Computed values

When LiNbO3-type LiTaO3 (+1.5% uniaxial strain parallel to [0001]) is calculated with PET-OMat-S (machine-learned potential), the V/N is 10.9 Å³ per atom. In experiments on unstrained LiTaO3 (R3c), the volume is 10.56 Å³/atom (diffraction).

We ran HSE on InAl2B2N5 [Imm2] and found that its V/N is 9.1 Å³ per atom.

We ran rVV10 on Hf3S3Se2Te [P3m1] ((0001) biaxial strain, ε = +0.75%) and found that its V/N is 25.4 Å³ per atom.

We ran HISS+SOC on CdHg2ZnTe4 [P-4m2] and found that its V/N is 32.9 Å³ per atom.

We ran PET-MAD-S 1.6 (machine-learned potential) on CaTi2Ir3 [P4/mmm] and found that its V/N is 16.7 Å³ per atom.

When MgAg2SiS4 [I-42m] (at 4 GPa) is calculated with r2SCAN+D3(BJ), the V/N is 20.2 Å³ per atom.

When NaAlHf2O6 [R3] is calculated with r2SCAN+rVV10, the V/N is 11.4 Å³ per atom.

We ran GGA-PBEsol on HfSiO4 [I41/amd] (-3% biaxial strain in the (001) plane) and found that its V/N is 10.4 Å³ per atom. Measurements on unstrained HfSiO4 (I41/amd) find a volume of 10.73 Å³/atom (diffraction).

When InAl2P2As [I-4m2] ((110) biaxial strain, ε = -1.5%) is calculated with GGA-PBEsol, the V/N is 22.4 Å³ per atom.

When InGa3Al2P4As2 [Cm] is calculated with GFN1-xTB (tight binding), the V/N is 22.8 Å³ per atom.

When Sn3Pb5O12 [P1] is calculated with GGA-PBEsol, the V/N is 14.7 Å³ per atom.

When SrCaPbSnO6 [Pc] is calculated with r2SCANh, the V/N is 13.4 Å³ per atom.

When NaSr2InI5Br [P1] is calculated with MACE-MPA-0 (machine-learned potential), the V/N is 45.1 Å³ per atom.

When KNaTa2O6 [Fm-3m] is calculated with HSE, the V/N is 12.5 Å³ per atom.

We ran HSE on BaNiSn3 [I4mm] and found that its V/N is 25.4 Å³ per atom.

When Be2C3 [Pnnm] (+2.4% uniaxial strain parallel to [010]) is calculated with PET-OMAD-S (machine-learned potential), the V/N is 8.1 Å³ per atom.